| Formula | Symmetry | System | measured | Theory | Remark | Result |
|---|---|---|---|---|---|---|
| hexagonal Hf$_4$AlN$_3$ | P6$_3$/mmc, No. 194 | - | - | PW91 | - | ΔE$_f$ -1.6 eV atom⁻¹ |
| rhombohedral ordered Mg$_{0.5}$Zn$_{0.5}$O | R-3m, No. 166 | (0001) in-plane biaxial strain of +2.4%, no out-of-plane cell relaxation | Mg0.5Zn0.5O (alloy): band gap 4.5 eV (film, metastable solid solution) | optB88-vdW | - | calculated band-gap energy 2.3 eV |
| rhombohedral MnHfO$_3$ | R3c, No. 161 | - | - | GGA-PBE | not the ground state | magnetic moment per atom 1.0 μB per atom |
| gallium(III) antimonide (GaSb) | - | (001) in-plane biaxial strain of +3%, no out-of-plane cell relaxation | - | SevenNet-0 (machine-learned potential) | - | E(ε) − E(0) 14.01 meV atom⁻¹; mean in-plane stress (negative in compression) 2.297 GPa |
| AcH2 | Fm-3m | -0.75% uniaxial strain along [111] | - | LDA+SOC | - | V/N 16 Å3/atom |
| orthorhombic ordered Ta$_{0.75}$Nb$_{0.25}$C | Cmmm, No. 65 | +3% axial strain in the [001] direction | - | GGA-PBE | - | V/N 11 Å3/atom |
| hexagonal LaPt$_5$ | P6/mmm, No. 191 | under biaxial strain of +1.5% in the (0001) plane | - | GGA-PBEsol | - | E(ε) − E(0) 8.538 meV atom⁻¹; mean in-plane stress (negative in compression) 4.927 GPa |
| ordered W$_{0.25}$Mo$_{0.75}$Se$_3$ | - | sheet | - | GGA-PBE | - | near-Fermi-level density of states (DOS, window half-width ≈ 0.2 eV) 0.405 states/eV per atom |
| hexagonal PdAg$_3$ | P-6m2, No. 187 | - | - | GGA-PBEsol | - | elastic tensor component C$_{13}$ 87.41 GPa; elastic tensor component C$_{33}$ 222.4 GPa; elastic tensor component C$_{44}$ 32.38 GPa; isotropic Poisson ratio (VRH) 0.354; longitudinal sound velocity v$_l$ (polycrystalline) 4.188 km s⁻¹; transverse wave speed c$_T$ in a polycrystalline solid 1.988 km s⁻¹ |
| WMoTe4 | Pmma | -0.5% uniaxial strain along [001] | - | rVV10 | - | V/N 27 Å3/atom |
| orthorhombic Li$_2$SrTaNbO$_7$ | Cmmm, No. 65 | - | - | GGA-PBEsol | - | ΔE$_f$ -2.8 eV atom⁻¹ |
| LiI | Fm-3m | at 4 GPa | LiI (Fm-3m) at ambient pressure: electronic permittivity 3.8 (tabulated), refractive index 1.96 (298 K, Eu-activated) | GGA-PBE | - | direction-averaged optical dielectric constant 4.557; polarization-averaged long-wavelength refractive index 2.135; extraordinary minus ordinary refractive index 0.000 |
| TiSnS4 | - | sheet, +1.5% uniaxial strain along a shortest lattice vector | - | GGA-PBE | - | electron affinity χ 6.3 eV |
| sulvanite-type copper tantalum sulfide | - | - | - | PET-OMAD-S (machine-learned potential) | - | longitudinal sound velocity v$_l$ (polycrystalline) 3.795 km s⁻¹; transverse wave speed c$_T$ in a polycrystalline solid 2.177 km s⁻¹; elastic-constant Debye temperature T$_D$ 265.0 K |
| NaCl-type lithium hydride | - | -1.5% axial strain in the [110] direction | unstrained LiH (Fm-3m): volume 8.16 Å³/atom (diffraction) | MACE-MPA-0 (machine-learned potential) | - | V/N 8 Å3/atom |
| rhombohedral Ta$_5$W$_2$C$_7$ | R-3m, No. 166 | - | - | r²SCAN | - | lattice parameter along the a axis 3.137 Å; c 53.73 Å; mass density 14.76 g/cm³; mean NN distance 2.205 Å; d$_{min}$(C–first shell) 2.161 Å; longest C bond length in the first coordination shell 2.241 Å |
| tetragonal Ni$_9$Al$_2$Ge | P4/mmm, No. 123 | under biaxial strain of +2.25% in the (100) plane | - | GGA-PBEsol | doubtful | near-Fermi-level density of states (DOS, window half-width ≈ 0.4 eV) 0.793 states/eV per atom; spin polarization around the Fermi energy -19.62 %; mean in-plane stress (negative in compression) 4.372 GPa |
| tetragonal CdInTeSe | P4/mmm, No. 123 | +1.5% axial strain in the [110] direction | - | GGA-PBEsol | - | V/N 26 Å3/atom |
| In2SeS | P3m1 | - | - | GW (G0W0@PBE) | - | calculated band-gap energy 1.0 eV |
| orthorhombic TiCoNi$_2$Al$_2$ | Amm2, No. 38 | -1.6% axial strain in the [010] direction | - | EAM (force field) | - | V/N 14 Å3/atom |
| GeSnO4 | Cmmm | - | - | GW (G0W0@PBE) | - | calculated band-gap energy 2.7 eV |
| tetragonal HfSi$_4$Ge$_5$ | I-4m2, No. 119 | - | - | GGA-PBEsol | doubtful: it includes the strain energy of another functional's geometry | ΔE$_f$ 0.2 eV atom⁻¹ |
| Al2AsSb | P-4m2 | - | - | GGA-PBEsol | - | frequency of the lowest Γ-point optical mode (negative values denote imaginary frequencies) 74.15 cm^-1 |
| Li2PtOsO6 | R-3 | - | - | MACE-MPA-0 (machine-learned potential) | without LO-TO splitting | ω$_{max}$(Γ) 653 cm^-1 |